Simulation summary

1. SnAsBr (P3m1): DFT-LDA (remark: without LO-TO splitting) maximum zone-center phonon frequency (no LO-TO splitting) 213 cm⁻¹
2. Ga2AlAs2Sb (I-4m2), (001) in-plane biaxial strain of -0.5%: GGA-PBE (remark: without LO-TO splitting) maximum zone-center phonon frequency (no LO-TO splitting) 348 cm⁻¹
3. CuS (P42/mmc): PBE+D4 (remark: without LO-TO splitting) maximum zone-center phonon frequency (no LO-TO splitting) 353 cm⁻¹ [observed: CuS (hexagonal covellite, P63/mmc): highest zone-centre phonon 471 cm⁻¹ (film, Raman spectroscopy)]
4. Ti2WPtSi4 (Pm): PET-OMat-S (machine-learned potential) (remark: without LO-TO splitting) maximum zone-center phonon frequency (no LO-TO splitting) 413 cm⁻¹
5. Co3Pd2 (C2/m): MACE-MPA-0 (machine-learned potential) (remark: without LO-TO splitting) maximum zone-center phonon frequency (no LO-TO splitting) 207 cm⁻¹
6. InGaS2 (P-6m2): PBE+D3(BJ) (remark: without LO-TO splitting) maximum zone-center phonon frequency (no LO-TO splitting) 332 cm⁻¹
7. Zn2SeTe (P3m1): DFT-LDA (remark: without LO-TO splitting) maximum zone-center phonon frequency (no LO-TO splitting) 221 cm⁻¹
8. Ti4V3N7 (C2/m): GFN1-xTB (tight binding) (remark: without LO-TO splitting) maximum zone-center phonon frequency (no LO-TO splitting) 493 cm⁻¹